Computed values

C3BrN (space group P21/m) was studied in r²SCAN+D3(BJ) (remark: doubtful: it relaxed to a cell whose proportions differ from the given one's by over 8%), where its computed minimum direct energy gap equals 3.875 eV.
Within DFT-PBEsol, YAlO3 (yttrium monoaluminate) (space group R-3) is found to have a computed minimum direct energy gap of 4.803 eV.
Within rev-vdW-DF2, Na2GeBr4 (space group Cmmm) (at the lattice parameters of Na2SnBr4) is found to have a computed minimum direct energy gap of 2.932 eV.
Within PBEsol+D3(BJ), HgZn3S4 (space group Cm) (under 2 GPa) is found to have a computed minimum direct energy gap of 1.284 eV.
Experiment gives unstrained La3TaO7 (orthorhombic weberite, Cmcm) a band gap of 4.6 eV. Within r²SCAN+SOC, weberite-type La3TaO7 (space group Cmcm) (uniaxially strained by -2% along [010]) is found to have a computed minimum direct energy gap of 3.983 eV.
Cd2AlBiO6 (space group R3) (at the lattice parameters of Mg2AlBiO6) was studied in DFT (r2SCAN), where its computed minimum direct energy gap equals 1.624 eV.
Within PBE0, B2NP (space group R3m) (+1.5% biaxial strain in the (10-10) plane) is found to have a computed minimum direct energy gap of 2.801 eV.
Within evGW@r²SCAN, CdZn3S2Se2 (space group R3m) is found to have a computed minimum direct energy gap of 2.184 eV.
Within hybrid DFT (HSE06), YSi2TaS8 (space group I-4m2) is found to have a computed minimum direct energy gap of 1.984 eV and a directionally averaged hole effective mass (harmonic mean) of 0.961 mₑ.
Within rSCAN, Ag3SeO4F (space group P-43m) is found to have a computed minimum direct energy gap of 1.406 eV.
Within DFT-PBEsol, CsPbSbBr6 (space group P312) is found to have a computed minimum direct energy gap of 2.739 eV.
MgY2GeO6 (space group R-3) was studied in ωB97X, where its computed minimum direct energy gap equals 11.94 eV.
MgZn2S2Te (space group P3m1) was studied in GW (G₀W₀@HSE06), where its computed minimum direct energy gap equals 2.011 eV.
When InSe (P-6m2) at ambient pressure is measured, the band gap is 1.31 eV (4 K, near-band-edge photoluminescence peak). Within DFT (LDA), ε-indium(II) selenide (under 6 GPa) is found to have a computed minimum direct energy gap of 0.600 eV.
Within PBE0, CsRbCaH4 (space group I4mm) is found to have a computed minimum direct energy gap of 4.958 eV.
InGa2Sb2As (space group Imm2) was studied in PBE0+SOC, where its computed minimum direct energy gap equals 0.975 eV.